Q: What does DFT (r2SCAN) give for V2MoGe2 in P4/mbm, #127?
A: The calculated energy band gap is 0.00 eV.

Task: estimate the DFT-PBEsol result for Ag4Si3 in I4mm, #107 (at the lattice parameters of Ag4Al3).
Answer: calculated energy band gap 0.00 eV

Q: What does DFT (r2SCAN) give for CO2 in P4_2/mnm, #136 (P42/mnm symmetry prior to optimization)?
A: The calculated energy band gap is 7.20 eV.

Task: estimate the hybrid DFT (HSE06) result for Zr2Ni4GaSb in P-3m1.
Answer: calculated energy band gap 0.00 eV

Task: estimate the DD-RSH-CAM result for BaSiP2O8 in C2/m, #12 (-2.4% isotropic strain within the (001) plane).
Answer: calculated energy band gap 9.83 eV

Experiment gives C4H8N2O3 (P21) at ambient pressure an optical gap of 4.95 eV (powder, 300 K, optical absorption onset).
Task: estimate the HSE06+D3 result for C4H8N2O3 in P2_1, #4 (pressurized to 3 GPa).
Answer: calculated energy band gap 6.01 eV

Task: estimate the DFT-PBEsol result for Ti6Al2O in P-3m1, #164.
Answer: calculated energy band gap 0.00 eV

Task: estimate the PBEsol+DMFT result for Pt7Pd in Fm-3m, #225 (+1.5% isotropic strain within the (001) plane).
Answer: calculated energy band gap 0.00 eV

Q: What does r2SCAN+SOC give for CaLa2Ag6 in P6/mmm (-2.4% uniaxial strain along [11-20], other dimensions held)?
A: The calculated energy band gap is 0.00 eV.

Q: What does DFT (r2SCAN) give for Sc4Si2N in I4/mmm, #139 (at the lattice parameters of Sc4Ge2N)?
A: The calculated energy band gap is 0.00 eV.

In experiments on CuNiO2 (phase not stated), the band gap is 2.4 eV (sol-gel film on p-Si).
Q: What does DFT-PBEsol give for CuNiO2 in R-3m, #166 (at the lattice parameters of CuFeO2)?
A: The calculated energy band gap is 0.00 eV.

Task: estimate the hybrid DFT (HSE06) result for Mg2Hg3ZnS6 in P3m1, #156 (pressurized to 1 GPa).
Answer: calculated energy band gap 1.52 eV

Task: estimate the DFT (r2SCAN) result for C6H5FN2O2 in P21/c.
Answer: calculated energy band gap 2.75 eV

Q: What does hybrid DFT (HSE06) give for Tl2CdTe2 in P2_1/m, #11?
A: The calculated energy band gap is 0.47 eV.

Q: What does AM05 give for Ag5Al6 in Immm, #71?
A: The calculated energy band gap is 0.00 eV.

Task: estimate the hybrid DFT (HSE06) result for YGa4 in P21/m.
Answer: calculated energy band gap 0.00 eV

Experimentally, CuIn5S4Se4 (phase not stated) has a band gap of 1.3 eV (film, spray-pyrolysed).
Task: estimate the DFT (LDA) result for CuIn5S4Se4 in P-42m, #111.
Answer: calculated energy band gap 0.24 eV

Q: What does hybrid DFT (HSE06) give for Zr4Ga3Al in Pmm2?
A: The calculated energy band gap is 0.00 eV.

Task: estimate the HSE12 result for Ru12AlSi3 in P4/mmm, #123.
Answer: calculated energy band gap 0.00 eV

Task: estimate the HSE06+D3(BJ) result for C18H10Cl2O2Se2 in P-1, #2.
Answer: calculated energy band gap 1.83 eV

Q: What does r2SCAN+D4 give for ZnAs2Te in R3m, #160 (+0.5% isotropic strain within the (0001) plane)?
A: The calculated energy band gap is 0.51 eV.

Q: What does HISS give for ScMnGe in Pnma, #62 (remark: not the ground state)?
A: The calculated energy band gap is 0.00 eV.

Task: estimate the hybrid DFT (HSE06) result for Pb3CdSe4 in Amm2, #38.
Answer: calculated energy band gap 0.91 eV

Q: What does TPSSh give for Bi2SbGaS6 in R3m, #160?
A: The calculated energy band gap is 1.17 eV.

Task: estimate the PBEsol+SOC result for CeFeO3 in R-3c, #167 (remark: doubtful).
Answer: calculated energy band gap 0.00 eV

Q: What does r2SCAN+D3(BJ) give for WMo3S2Se4Te2 in P3m1?
A: The calculated energy band gap is 0.00 eV.

Task: estimate the DFT (r2SCAN) result for HgZn3S4 in P3m1.
Answer: calculated energy band gap 1.27 eV

Q: What does DD-RSH-CAM give for ScNbF8 in Amm2, #38?
A: The calculated energy band gap is 9.47 eV.

Q: What does revTPSS give for TaTi2Si2C5 in P3m1, #156?
A: The calculated energy band gap is 0.00 eV.

Q: What does HSE06+D3(BJ) give for C8H7NO2 in P2_1, #4?
A: The calculated energy band gap is 3.40 eV.

When Ag2O (Pn-3m) is measured, the band gap is 1.35 eV (approximate).
Task: estimate the MN15-L result for Ag2O in P4_2/mnm, #136.
Answer: calculated energy band gap 0.00 eV

Task: estimate the LDA+SOC result for NpAl3 in Pm-3m, #221 (remark: not the ground state).
Answer: calculated energy band gap 0.00 eV